Simulation summary

Formula; Space group; Case; experimental value; Theory; Mean atomic volume [Å^3/atom]
Zr5Ga; No. 123; -; -; r2SCAN; 21.9
Al2Ga2N3As; Cm; -; -; HSE06; 13.3
Mg2CdSnS4; No. 160; -; -; LDA; 19.4
Nb2C; P-3m1; -; -; rev-vdW-DF2; 14.0
Ca3Ag; Pm-3m; -; -; r2SCAN; 32.1
ScZrN; No. 187; -; -; HSE12s; 15.8
B2 TiRu; No. 221; -4.5% uniaxial strain along [111]; unstrained TiRu (Pm-3m): volume = 14.42 Å³/atom (diffraction); LDA; 13.6
L10 MnRh; P4/mmm; -; volume = 13.75 Å³/atom (diffraction); HSE06; 14.7
Ga3AlN3Sb; No. 8; -; -; r2SCAN+D4; 14.4
strontium zinc oxide; No. 166; -; SrZnO2 (Pnma): volume = 13.90 Å³/atom (diffraction); PBEsol; 18.4
Ti2GaC; No. 160; -; -; HSE06; 13.5
Mg4LaAl3; No. 123; -; -; r2SCAN; 24.1